Calculations on chalcopyrite zinc germanium diarsenide with PET-OMat-S (machine-learned potential) yield a volume of 23.6 Å³/atom. Experimentally, it has a volume of 22.40 Å³/atom (diffraction).
Calculations on Zr2HO3 (space group Pn-3m) with PBE (remark: doubtful: the cell and its end members may not have kept one structure) yield an alloy formation enthalpy from the Fm-3m parent compounds ZrH2 and ZrO2 of 186.9 meV per atom.
Calculations on neutral Vac_Se in Ag2InGaSe4 (space group I-4) (32-site supercell, all Δμ = 0 relative to the elemental phases) with PET-OMat-S+D3(BJ) (machine-learned potential) yield a defect formation enthalpy ΔHf of 2.08 eV.
Calculations on neutral Vac_Ge in SnGeSSe (space group R3m) (28-site supercell, all Δμ = 0 relative to the elemental phases) with optB86b-vdW (remark: doubtful: it includes the strain energy of another functional's geometry) yield a defect formation enthalpy ΔHf of 0.94 eV.
Calculations on Al5GaAs4Sb2 (space group Cm) with PET-OMat-S (machine-learned potential) yield a ΔHf of -0.34 eV per atom.
With PBEsol, we obtain for MnRh(110) surface (space group Pm-3m) (thickness t = 12.7 Å) an avg. NN distance rNN of 2.557 Å, a vertical distance between the film's topmost and bottommost nuclei of 10.72 Å and a shortest interatomic contact of 2.488 Å.
Calculations on a freestanding sheet of TiMoTe4 with optB86b-vdW yield a DOS near EF (about ±0.4 eV) of 0.700 states/eV per atom.
With PBEsol, we obtain for neutral Ga_As in Ga4P2SbAs (space group I-4) (40-site supercell, all Δμ = 0 relative to the elemental phases) a defect formation enthalpy ΔHf of 1.86 eV.
With PET-OMat-S (machine-learned potential), we obtain for a neutral Ge vacancy in GeSi3 (space group R-3) (32-atom cell, Ge-rich) a defect formation enthalpy ΔHf of 1.77 eV.
Calculations on a freestanding sheet of Al6Te2SSe3 with PBEsol (remark: doubtful) yield an E_vac − E_CBM of 3.77 eV.
With PBE+D3(BJ), we obtain for ordered W0.75Mo0.25S2 (space group Cm) a ΔHf of -0.96 eV per atom.
With MACE-MPA-0 (machine-learned potential), we obtain for a freestanding sheet of TiGaCl6 (space group R3) (number of layers: 1) (remark: doubtful: it includes the strain energy of another functional's geometry) a ΔHf of -1.45 eV per atom.